Calculations on PuF$_3$ (plutonium fluoride) (P6$_3$/mmc) (+2.4% uniaxial strain along [11-20]) with mBEEF yield a highest spin moment of any atom of 5.049 μ_B.
Calculations on BaGd$_2$Se$_3$ (barium gadolinium selenide) (C2/m) with HISS yield a highest spin moment of any atom of 7.167 μ_B.
With DFT-LDA, we obtain for Na$_3$CrCl$_6$ (sodium chromium chloride) (P-31c) a highest spin moment of any atom of 2.705 μ_B.
With PBEsol+U, we obtain for Li14Mn2O9 (P-3) (+2% biaxial strain in the (0001) plane) a highest spin moment of any atom of 4.468 μ_B.
With r²SCAN+SOC, we obtain for KCdCrBr6 (P312) a highest spin moment of any atom of 3.010 μ_B and a maximum on-site orbital magnetic moment (absolute value) of 0.013 μ_B.
With DFT (PBEsol), we obtain for ZrCo$_4$Cu intermetallic (F-43m) (spins tetrahedral) a highest spin moment of any atom of 0.253 μ_B and a total energy relative to the calculation initialised with parallel magnetic moments of 60.77 meV per Co atom.
With TASK, we obtain for VPtS$_4$ (vanadium platinum sulfide) (Cm) (spins up-up-down) a highest spin moment of any atom of 1.319 μ_B.
Calculations on CrV$_2$MoO$_6$ (chromium vanadium molybdenum oxide) (R3) (-2.4% biaxial strain in the (0001) plane) with HSE06 hybrid DFT (remark: doubtful) yield a highest spin moment of any atom of 2.620 μ_B.
Calculations on Cr$_2$OSBr$_2$ (Pmmn) (at 1 GPa) with mBEEF yield a highest spin moment of any atom of 3.106 μ_B.
With HSE06 hybrid DFT, we obtain for MnMoO$_4$ (manganese molybdenum oxide) (P4/nbm) (remark: not the ground state) a highest spin moment of any atom of 4.599 μ_B and a median optical transition energy of 7.406 eV.
With DFT (PBEsol), we obtain for Cu$_2$MnHfS$_4$ (copper manganese hafnium sulfide) (I-42m) (+2% biaxial strain in the (010) plane) a highest spin moment of any atom of 3.972 μ_B, an E$_{strained}$ − E$_{unstrained}$ of 4.943 meV per atom and an average in-plane stress (tensile positive) of 2.071 GPa.
In the lab, Sr2CrSbO6 (P-1) shows an ordered moment of 2.368 μB (for Cr, 2 K, neutron powder diffraction). Calculations on Sr$_2$CrSbO$_6$ (C2/m) (spins up-up-down) with PBEsol+U yield a highest spin moment of any atom of 2.630 μ_B and an E − E(FM start) of 2.751 meV per Cr atom.